Computed values

* GeSi2C2Sn in Cm, B_Si center, 1 in every 10 substituted: PBEsol density of states within about 0.4 eV of the Fermi level 0.195 states/eV per atom
* C49 titanium disilicide in Cmcm, Hf_Ti center, Hf doping level: 10%: LDA density of states within about 0.4 eV of the Fermi level 0.297 states/eV per atom
* ordered Ge0.5Si0.5O2 in P2_1, (001) surface plane, 14.3 Å slab: PBEsol+D3(BJ) electron affinity 5.36 eV
* FeCo3PtNi3 in P-4m2, Cu_Co center (next to 4 Co, 4 Ni and 4 Pt), 1 in every 12 substituted: r2SCAN (remark: doubtful: it includes the strain energy of another functional's geometry) substitution energy 0.14 eV
* Ga2AlPAs2 in I-4m2, Al_P^{0} center, 30-atom supercell, +2% in-plane biaxial strain, (001)-oriented in the ordered crystal's frame: PBE mean outward shift of the defect site's first shell of neighbours 0.094 Å, largest shift of a host atom 0.171 Å
* CuZr in R-3m: PBEsol lattice constant a 4.562 Å, lattice constant c 5.590 Å, density 7.654 g/cm³, mean distance to the nearest neighbour 2.794 Å, mean distance from Zr to its 8 nearest neighbours 2.794 Å [observed: CuZr (amorphous): density = 7.404 g/cm³]
* InGaSb2 in Cm, (010) surface, 5.7 Å film: LDA work function 4.59 eV
* PbSnTe2 in R-3m, Pb_Te^{0} center, 28 atoms/cell: PBEsol mean outward shift of the defect site's first shell of neighbours -0.043 Å, largest shift of a host atom 0.076 Å
* Al2CS in R3m, (11-20) surface plane, 6.9 Å slab: PBEsol+D3(BJ) ionization potential 4.88 eV
* ordered Ga0.5Al0.5P in R3m, (11-20) surface plane, 11.6 Å slab: PBEsol electron affinity 4.46 eV
* β-strontium disilicide: PBE energy of formation -0.37 eV per atom [observed: formation enthalpy = -120.9 kJ/mol (298 K, Knudsen effusion mass spectrometry and weight loss)]
* CrMoCN in P3m1: PBE (remark: doubtful) elastic constant C13 185.5 GPa, elastic constant C33 808.2 GPa, elastic constant C44 258.6 GPa, Poisson's ratio (Hill average) 0.227, longitudinal speed of sound in a polycrystal 9.088 km/s, transverse speed of sound in a polycrystal 5.404 km/s
* TaIrCo2 in P4/mmm, Co_Ta^{0} center, 32 atoms/cell: r2SCAN (remark: doubtful) net spin moment of the cell 19.17 μB
* MoAlSi in P3_212, Sn_Al center, 1 in every 9 substituted: MS2 (remark: doubtful: it includes the strain energy of another functional's geometry) substitution energy 1.01 eV
* Ge2SSe in Pmc21, sheet, 1 layer: rev-vdW-DF2 ionization potential 4.79 eV [observed: Ge2SSe (alloy, Pnma): ionisation energy = 5.6 eV (XPS)]
* Ba2CaMoO6 in Fm-3m, (110) surface, 5.9 Å film: r2SCAN electron affinity 2.03 eV
* GaSc2N3 in P-3m1, (10-10) surface, 8.2 Å film: PET-OMAD-S (machine-learned potential) surface energy 2.80 J/m²
* PdNiGeSi in Pmn2_1, (100) surface plane, 5.0 Å slab: MACE-MPA-0 (machine-learned potential) surface energy 1.30 J/m²
* In3GaP3Sb in Pm, Sb_In^{0} center (next to 3 P and 1 Sb), 32 atoms/cell: PBE+D3(BJ) (remark: doubtful) net spin moment of the cell 0.163 μB, largest spin moment on one atom 0.069 μB
* ordered Hf0.75Zr0.25N in Cm, V_Hf^{0} center (site 1 of 2), 40 atoms/cell: PBE density of states within about 0.4 eV of the Fermi level 0.270 states/eV per atom
* Ba4AlFeNb2O12 in Amm2: PBE net moment 0.25 μB per atom
* In3Ga2P3As2 in Imm2: PBEsol lattice constant a 4.078 Å, lattice constant b 4.089 Å, lattice constant c 29.05 Å, density 4.981 g/cm³, mean distance to the nearest neighbour 2.475 Å, shortest distance between two atoms 2.404 Å
* LiAgCl2 in R3m: PBEsol calculated band gap 2.19 eV
* ordered Ge0.5Sn0.5O2 in Cmmm, (010) surface plane, 13.3 Å slab: TPSS electron affinity 6.20 eV
* silver oxide, film, in (111) orientation,, ~8 Å thick, outermost O replaced by S: revPBE calculated smallest direct gap 0.935 eV
* Zn3InGaO6 in R3m: PBEsol lattice constant a 3.288 Å, lattice constant c 41.37 Å
* ordered Mg0.5Zn0.5O in P3m1, (11-20) surface plane, 4.9 Å slab: HSE06@PBE calculated smallest direct gap 3.981 eV [observed: Mg0.5Zn0.5O (alloy, P63mc): band gap = 4.5 eV (film)]
* B20 AlPt in P213: PBEsol (remark: doubtful) density of states within about 0.4 eV of the Fermi level 0.166 states/eV per atom
* CuO in P42/mmc, (101) surface, 10.1 Å film: LDA calculated band gap 0.00 eV
* B3 aluminum phosphide: PBE energy of formation -0.64 eV per atom [observed: formation enthalpy = -0.8633 eV/atom (sphalerite)]
* Sr3Si2Sb4 in C2/c, Se substituting for Sb (next to 1 Si), 1 in 16: optB88-vdW calculated widest gap near the Fermi level 0.541 eV, calculated gap between filled and empty levels 0.000 eV
* InGaAl6As8 in Imm2: r2SCAN energy of formation -0.57 eV per atom